{"compound": "ordered Sn₀.₅Ge₀.₅S₂", "space_group": "P3m1, #156", "system": "Sb substitutional on Sn, 1/4 substitution", "method": "DFT-LDA", "remark": "doubtful: it includes the strain energy of another functional's geometry", "substitution energy [eV]": 0.81}
{"compound": "MgSb₂", "space_group": "P2₁/m, #11", "system": "(010) surface, d_slab = 10.1 Å", "method": "DFT (PBEsol)", "work function Φ [eV]": 3.96}
{"compound": "ordered Sn₀.₅Si₀.₅O₂", "space_group": "P2₁, #4", "method": "DFT (PBEsol)", "V/N [Å³/atom]": 14.6}
{"compound": "Sc₂PBr₂Cl", "space_group": "Pmmm, #47", "method": "DFT (PBE)", "crystal density [g/cm³]": 3.529, "average nearest-neighbor distance ⟨dNN⟩ [Å]": 2.617, "lattice constant a [Å]": 5.172, "unit cell dimension b [Å]": 5.357, "lattice parameter c [Å]": 5.369, "mean Br–neighbor distance (2 nearest neighbors) [Å]": 2.632}
{"compound": "In2AlGaSb4", "space_group": "Pm", "method": "MS2", "remark": "doubtful: it includes the strain energy of another functional's geometry", "E_mix (ref. InGaSb₂ and InAlSb₂, both Pmn21) [meV/atom]": 0.817}
{"compound": "TiN (titanium nitride)", "space_group": "I4/mmm, #139", "system": "neutral N vacancy, in-plane strain: +3.6% biaxial, plane: (001), cell size: 32 atoms, μ_Ti at the Ti-rich limit", "method": "PET-OMat-S (machine-learned potential)", "formation enthalpy [eV]": -0.81}
{"compound": "NbWS₃Se", "space_group": "Cm, #8", "method": "PBE+D3(BJ)", "average spacing between adjacent layers [Å]": 5.968}
{"compound": "PtGe₂ (platinum digermanide)", "space_group": "Pnnm, #58", "system": "(010) surface, d_slab = 6.2 Å", "method": "DFT (PBEsol)", "E_surf [J/m2]": 1.24}
{"compound": "beta-mercury sulfide", "space_group": "F-43m, #216", "method": "DFT-LDA", "V/N [Å³/atom]": 24.8, "experiment": "volume = 25.05 Å³/atom (diffraction)"}
{"compound": "CuIn2S4", "space_group": "I41/amd", "system": "Mn substituting for In, 1 in 8", "method": "SevenNet-0 (machine-learned potential)", "substitution energy [eV]": -0.22}
{"compound": "Li2NbBiO6", "space_group": "R3", "system": "neutral Li vacancy (3-fold site), 40-atom cell", "method": "DFT (PBE)", "calculated occupied-unoccupied gap [eV]": 0.000}
{"compound": "Ir₂P (diiridium phosphide)", "space_group": "Fm-3m, #225", "system": "(111) surface, d_slab = 16.1 Å", "method": "RPBE", "remark": "doubtful", "DOS near EF (about ±0.2 eV) [states/eV per atom]": 0.325}
{"compound": "hexagonal NiSe", "space_group": "P63/mmc", "system": "(10-10) surface, 6.3 Å film", "method": "DFT (PBEsol)", "DOS near EF (about ±0.2 eV) [states/eV per atom]": 0.676}
{"compound": "hexagonal sodium phosphide", "system": "(0001) surface, d_slab = 4.4 Å", "method": "DFT (PBEsol)", "average nearest-neighbor distance ⟨dNN⟩ [Å]": 2.875, "extent of the slab's atomic coordinates along the surface normal [Å]": 2.905, "shortest interatomic distance [Å]": 2.844}
{"compound": "SrAg2Si2", "space_group": "I4/mmm", "system": "neutral Ag-on-Si antisite, 25-atom cell", "method": "r²SCAN+SOC", "DOS near EF (about ±0.4 eV) [states/eV per atom]": 0.311}
{"compound": "Pt₂AuAg", "space_group": "C2/m, #12", "system": "(010) surface, d_slab = 4.2 Å", "method": "DFT-LDA", "calculated bandgap [eV]": 0.00}